Simulation summary

ordered Zr₀.₅Ti₀.₅N [R-3m, No. 166], (0001) plane strained biaxially by +3%
functional: GGA-PBEsol
lattice constant a: 3.196 Å
lattice parameter c: 29.68 Å
density: 6.340 g/cc
average nearest-neighbor distance: 2.209 Å
shortest N nearest-neighbour distance: 2.168 Å
distance from N to its farthest first-shell neighbor: 2.273 Å

ordered AlSe₀.₇₅S₀.₂₅ [P3m1, No. 156], (0001) plane strained biaxially by -3%
functional: PBE+D3(BJ)
lattice constant a: 3.574 Å
lattice parameter c: 16.36 Å
density: 3.458 g/cc
average nearest-neighbor distance: 2.388 Å
shortest S nearest-neighbour distance: 2.318 Å
distance from S to its farthest first-shell neighbor: 2.318 Å

NiRuSi₄ [R-3m, No. 166], at p = 3 GPa
functional: GGA-PBEsol
lattice constant a: 3.836 Å
lattice parameter c: 19.30 Å
density: 5.512 g/cc
average nearest-neighbor distance: 2.337 Å
shortest Ru nearest-neighbour distance: 2.393 Å
distance from Ru to its farthest first-shell neighbor: 2.433 Å

GeSc2Se2Te2 [I-4m2]
functional: r2SCAN meta-GGA
lattice constant a: 5.783 Å
lattice parameter c: 10.98 Å
density: 5.208 g/cc
average nearest-neighbor distance: 2.779 Å
shortest Te nearest-neighbour distance: 2.867 Å
distance from Te to its farthest first-shell neighbor: 2.894 Å

rock-salt yttrium(III) nitride [Fm-3m, No. 225]
functional: r2SCAN meta-GGA
lattice constant a: 4.896 Å
density: 5.824 g/cc
average nearest-neighbor distance: 2.448 Å
shortest N nearest-neighbour distance: 2.448 Å
distance from N to its farthest first-shell neighbor: 2.448 Å
measured: a = 4.877 Å (NaCl type, 296 K), density = 5.89 g/cm³ (X-ray density)

ordered Sc₀.₅In₀.₅N [R-3m, No. 166], at p = 2 GPa
functional: GGA-PBE
lattice constant a: 3.271 Å
lattice parameter c: 15.69 Å
density: 6.435 g/cc
average nearest-neighbor distance: 2.277 Å
shortest Sc nearest-neighbour distance: 2.257 Å
distance from Sc to its farthest first-shell neighbor: 2.257 Å

GaIn₃N₃As [Pm, No. 6], ε_[100] = -3.6%, uniaxial
functional: r2SCAN meta-GGA
lattice constant a: 5.881 Å
cell parameter along the b axis: 3.621 Å
lattice parameter c: 6.367 Å
density: 6.505 g/cc
average nearest-neighbor distance: 2.142 Å
shortest As nearest-neighbour distance: 2.351 Å

cubic antiperovskite trisodium oxybromide
functional: GGA-PBE
lattice constant a: 4.608 Å
density: 2.797 g/cc
average nearest-neighbor distance: 2.495 Å
measured: a = 4.566 Å (295 K, powder X-ray diffraction)